## Zn3Al2 (space group R-3m)
DFT-r2SCAN results
bulk modulus: 87 GPa

## monoclinic SrAl₂O₄
r2SCAN+rVV10 results
bulk modulus: 88 GPa

## perovskite LaScO₃
DFT-r2SCAN results
bulk modulus: 167 GPa

## In3AsP2 (space group Cc)
r2SCAN+rVV10 results
bulk modulus: 67 GPa

## Ba₈Zr₃Sb₄O₂₄ (space group I4/mmm)
DFT-r2SCAN results
bulk modulus: 138 GPa

## L21 Fe₂TiSi
DFT-r2SCAN results
bulk modulus: 251 GPa

## Fe7GaAl4 (space group Cm)
DFT-r2SCAN results
bulk modulus: 129 GPa

## CaEuAgSi₃ (space group Fmmm)
DFT-r2SCAN results
bulk modulus: 68 GPa

## MnFeGa (space group Pnma)
DFT-r2SCAN results
bulk modulus: 126 GPa

## CuBe2GaS4 (space group I-4)
DFT-r2SCAN results
bulk modulus: 93 GPa

## Ni₃FeSe₄ (space group P3̄m1)
DFT-r2SCAN results
bulk modulus: 93 GPa

## double perovskite Ca₂AlTaO₆
DFT-r2SCAN results
bulk modulus: 192 GPa

## AlTi4N3 (space group P63/mmc)
DFT-r2SCAN results
bulk modulus: 213 GPa
experiment: bulk modulus 216 GPa (powder, synchrotron X-ray diffraction in a diamond anvil cell to 55 GPa)

## ZrTiC (space group C2/m)
DFT-r2SCAN results
bulk modulus: 128 GPa

## LiTiAl6 (space group P4/mmm)
DFT-r2SCAN results
bulk modulus: 94 GPa

## Zr2PbC (space group P63/mmc)
DFT-r2SCAN results
bulk modulus: 125 GPa

## monoclinic YNbO₄
DFT-r2SCAN results
bulk modulus: 150 GPa

## Y₂Ni₃B₆ (space group Cmmm)
DFT-r2SCAN results
bulk modulus: 196 GPa

## Nb₂CP (space group P6₃/mmc)
DFT-PBEsol results
bulk modulus: 243 GPa

## chromatite (CaCrO₄)
r2SCAN+rVV10 results
bulk modulus: 85 GPa
experiment: bulk modulus 103.7 GPa

## zinc-blende BeTe
DFT-r2SCAN results
bulk modulus: 59 GPa
experiment: bulk modulus 66.8 GPa (zinc blende (B3), powder, 300 K)

## Hf2Ti3BN4 (space group C2/m)
DFT-r2SCAN results
bulk modulus: 255 GPa

## B1 HfN
DFT-r2SCAN results
bulk modulus: 284 GPa
experiment: bulk modulus 306 GPa (rock salt)

## LaCuOSe (space group P4/nmm)
DFT-r2SCAN results
bulk modulus: 83 GPa

## Nb₄B₃C₂ (space group Cmcm)
DFT-r2SCAN results
bulk modulus: 295 GPa

## Tl (space group P63/mmc)
DFT-r2SCAN results
bulk modulus: 32 GPa
experiment: bulk modulus 35.9 GPa (298 K, isothermal)

## EuAu₄Si₂ (space group Cmmm)
DFT-r2SCAN results
bulk modulus: 105 GPa

## AlSiCN (space group P3m1)
DFT-r2SCAN results
bulk modulus: 217 GPa

## ZrAuGa (space group P6̄m2)
DFT-r2SCAN results
bulk modulus: 138 GPa

## LaPtGe2 (space group Cmcm)
DFT-r2SCAN results
bulk modulus: 106 GPa

## Mg₂Si₂AsP₃ (space group C2)
DFT-r2SCAN results
bulk modulus: 75 GPa

## Zr₆N₅ (space group C2/m)
DFT-r2SCAN results
bulk modulus: 226 GPa